Q: What does PET-MAD-S 1.6 (machine-learned potential) give for PdPtGeSi in P2<sub>1</sub>/m?
A: The min. optical phonon freq. at Γ (imag. as negative) is 62.18 cm⁻¹.

Q: What does HSE06@PBE give for a (110) slab of CaBrCl in P2/m (14.2 Å slab)?
A: The calculated smallest direct gap is 5.892 eV.

Q: What does SevenNet-0 (machine-learned potential) give for ZrO2 in Pca21?
A: The average volume per atom is 11.8 Å^3/atom.
In the lab, it shows a volume of 11.28 Å³/atom (diffraction).

Task: estimate the revPBE result for the (001) surface of rock-salt HfN in Fm-3m (4.5 Å film).
Answer: calculated energy band gap 0.00 eV
When bulk HfN (Fm-3m) is measured, the band gap is 0 eV (a metal, no gap).

Q: What does RPBE give for a neutral silicon-on-nickel antisite defect (Si<sub>Ni</sub>) in NiPtSi<sub>2</sub> in Pmc2<sub>1</sub> (relative to the pure elements, supercell of 32 atoms) (remark: doubtful: it includes the strain energy of another functional's geometry)?
A: The formation energy is 3.29 eV.

Q: What does PBE+D3(BJ) give for an isolated sheet of Sn<sub>2</sub>HfS<sub>6</sub> in C2/m (number of layers: 2)?
A: The harmonic average of the effective mass of holes over crystal directions is 0.416 mₑ.

Task: estimate the PBE+D3(BJ) result for ordered AlSe<sub>0.875</sub>S<sub>0.125</sub> in Cm.
Answer: unit cell dimension a 33.06 Å, cell parameter along the b axis 3.711 Å and c 6.417 Å

Task: estimate the DFT (PBEsol) result for the (001) surface of ZnSnO3 in C2/m (15.1 Å film).
Answer: mean NN distance 1.968 Å, slab thickness d between the centres of the outermost atoms 14.34 Å and separation of the closest pair of atoms 1.872 Å

Task: estimate the PBE+D3(BJ) result for Sb substituting for S (site 5 of 5) in Hf3S5Se in P3m1 (1 in 20).
Answer: unit cell dimension a 3.617 Å, c 17.68 Å, average distance from the dopant site to its 3 nearest neighbors 2.930 Å and ΔV/V (per-atom volumes) 1.193 %

Q: What does HSE06@PBE give for ordered Hf<sub>0.5</sub>Zr<sub>0.5</sub>O<sub>2</sub> in I4<sub>1</sub>/a?
A: The calculated smallest direct gap is 6.280 eV.

Task: estimate the PW91 result for Tl2Ga2TeSe3 in Fmm2 (remark: doubtful: the gap is so narrow that the bands may be inverted).
Answer: average electron effective mass 0.36 mₑ

Task: estimate the rev-vdW-DF2 result for an isolated sheet of scacchite (MnCl<sub>2</sub>) (1 monolayer) (remark: not the ground state).
Answer: formation energy per atom -1.12 eV per atom

Q: What does DFT (PBEsol) give for MgTa2O6 in Amm2 (remark: doubtful)?
A: The average electron effective mass is 1.43 mₑ.

Task: estimate the DFT (PBE) result for a (010) slab of ordered W<sub>0.5</sub>Mo<sub>0.5</sub> (thickness ≈ 9 Å, indexed as {110} in the underlying cubic cell).
Answer: work function Φ 4.70 eV

Task: estimate the DFT (PBEsol) result for a neutral vacant aluminum site (Va<sub>Al</sub>) (site 1 of 2) in ordered In<sub>0.5</sub>Al<sub>0.5</sub>N in P3m1 (32-atom simulation cell).
Answer: average outward displacement of the defect's nearest neighbors 0.258 Å and largest host-atom relaxation distance 0.291 Å

Task: estimate the DFT (PBE) result for a neutral vacant scandium site (Va<sub>Sc</sub>) (site 1 of 2) in ordered Sc<sub>0.8</sub>In<sub>0.2</sub>N in C2/m (30-atom simulation cell).
Answer: calculated width of the largest electronic gap close to E<sub>F</sub> 1.125 eV and calculated occupied-unoccupied gap 0.000 eV